Computed values

With PET-MAD-S 1.6 (machine-learned potential), we obtain for Zn4AuCu (P4/mmm) a heat of formation of -0.13 eV atom⁻¹. With hybrid DFT (HSE06), we obtain for Rb6Fr2TeSe3 (Fmm2) a hole conductivity effective mass (directional harmonic mean) of 1.860 m_e and an E_mix (ref. FrRb3Te2 and FrRb3Se2, both P-4m2) of 5.254 meV atom⁻¹. Calculations on Hf3Sr3Sb2P4 (P-1) with DFT (r2SCAN) yield an electronic density of states near the Fermi level (within about 0.4 eV) of 0.164 states/eV per atom. With DFT (PBEsol), we obtain for Ra2YMoO6 (Fm-3m) (+0.75% biaxial strain in the (001) plane) (remark: without LO-TO splitting) a top zone-centre optical mode of 740 cm-1. Calculations on alpha-Ga4GeO8 (C2/m) with hybrid DFT (HSE06) yield a calculated electronic band gap of 4.25 eV. Calculations on gamma-germanium nitride (pressurized to 5 GPa) with DFT (r2SCAN) yield an εs of 14.3. In experiments on Ge3N4 (amorphous), the static permittivity is 8 (CVD film). With hybrid DFT (HSE06), we obtain for Ruddlesden-Popper strontium orthotitanate (I4/mmm) a calculated electronic band gap of 3.51 eV. Measurements on it find a band gap of 3.5 eV (powder, UV-Vis against BaSO4). With MS2, we obtain for AlCu2Pd (P4/mmm) (remark: doubtful: it includes the strain energy of another functional's geometry) a heat of formation of -0.42 eV atom⁻¹. With DFT (r2SCAN), we obtain for GaKSe2 (C2/c) ((001) in-plane biaxial strain of +1.6%) a calculated electronic band gap of 2.99 eV. With DD-RSH-CAM, we obtain for Zr3SeS5 (R3) (-0.5% biaxial strain in the (0001) plane) a calculated direct band gap of 2.273 eV. Calculations on AlNiCoTi (Pmmm) with EAM (force field) yield a volume of 13.9 Å³ per atom. Calculations on K4H3F (I4/mmm) (at 6 GPa) with HLE17 yield a calculated direct band gap of 5.438 eV.